First-principles data

When Pt3In2Sn intermetallic in P6/mmm is calculated with r2SCAN, the cell volume per atom is 20.6 A^3/atom.
We ran r2SCAN on Ta2SiC in P63/mmc and found that its cell volume per atom is 13.7 A^3/atom.
We ran r2SCAN on Ta6Ni7 intermetallic in R-3m and found that its cell volume per atom is 13.6 A^3/atom.
When Mn3Fe3Co2Ni4 intermetallic in P4/mmm is calculated with r2SCAN, the cell volume per atom is 11.9 A^3/atom.
When ScZr2Ti2Os5 in P4/mmm is calculated with r2SCAN, the cell volume per atom is 16.1 A^3/atom.
When FeNi3Si8 in Pm-3m is calculated with r2SCAN, the cell volume per atom is 12.8 A^3/atom.
We ran r²SCAN+rVV10 on Hf5CuSn3 intermetallic in P63/mcm and found that its cell volume per atom is 20.1 A^3/atom.
When erbium rhenium boride (ErReB4) in Pbam is calculated with r2SCAN, the cell volume per atom is 10.2 A^3/atom.
We ran r2SCAN on Al2CuSiBS7 in P31 and found that its cell volume per atom is 21.0 A^3/atom.
When Ba5Sb3Br in P63/mcm is calculated with r²SCAN+rVV10, the cell volume per atom is 38.7 A^3/atom.
When CoRe2Ta3Si2B in P-62m is calculated with r2SCAN, the cell volume per atom is 13.6 A^3/atom.
We ran r2SCAN on LaNi3In2 in P6/mmm and found that its cell volume per atom is 18.0 A^3/atom.
We ran r2SCAN on D022 TaAl3 in I4/mmm and found that its cell volume per atom is 15.6 A^3/atom. In experiments on it, the volume is 15.75 Å³/atom (293 K, diffraction).
We ran r2SCAN on Mo3V5Ti4B8C4 in Amm2 and found that its cell volume per atom is 9.9 A^3/atom.
We ran r2SCAN on Ti2Zr2CdCa3O12 in P42 and found that its cell volume per atom is 12.0 A^3/atom.
When titanium technetium oxide (Ti4Tc2O) in Fd-3m is calculated with r2SCAN, the cell volume per atom is 13.9 A^3/atom.
When palladium hafnium oxide (PdHfO4) in Pnc2 is calculated with r2SCAN, the cell volume per atom is 11.4 A^3/atom.
We ran r2SCAN on Co2Cr2Th4Si6CSe2 in I4/mmm and found that its cell volume per atom is 18.1 A^3/atom.
We ran r2SCAN on tantalum manganese germanide (Ta2Mn3Ge) in P63/mmc and found that its cell volume per atom is 13.9 A^3/atom.
When Ho3Pt2Al7 intermetallic in R-3m is calculated with r2SCAN, the cell volume per atom is 18.5 A^3/atom.
We ran r2SCAN on HoCoNi2Be2 intermetallic in Cmmm and found that its cell volume per atom is 12.0 A^3/atom.
When hafnium molybdenum carbide (HfMoC2) in P63/mmc is calculated with r2SCAN, the cell volume per atom is 11.2 A^3/atom.
We ran r2SCAN on CaBi intermetallic in C2/m and found that its cell volume per atom is 32.2 A^3/atom.
When LuIr3Ga2 intermetallic in P6/mmm is calculated with PBEsol, the cell volume per atom is 16.6 A^3/atom.
When Sc2Mg2N in P-3m1 is calculated with vdW-DF-cx, the cell volume per atom is 18.5 A^3/atom.
We ran r2SCAN on titanium gallium carbide (Ti6Ga3C2) in P63/mcm and found that its cell volume per atom is 14.7 A^3/atom.
We ran r2SCAN on lanthanum titanium oxide (La3Ti4O12) in Pnma and found that its cell volume per atom is 12.3 A^3/atom.
When tetragonal CuSrO2 is calculated with r2SCAN, the cell volume per atom is 13.2 A^3/atom.
We ran r2SCAN on ZrTa3Re4 intermetallic in P4/mmm and found that its cell volume per atom is 16.6 A^3/atom.
We ran r²SCAN+rVV10 on In2Cd8Tl3Te5F11 in P-4m2 and found that its cell volume per atom is 22.5 A^3/atom.
When Sc5Fe2Bi intermetallic in P4/mmm is calculated with r2SCAN, the cell volume per atom is 19.8 A^3/atom.
When CaGeN2 in I-42d is calculated with r2SCAN, the cell volume per atom is 13.1 A^3/atom.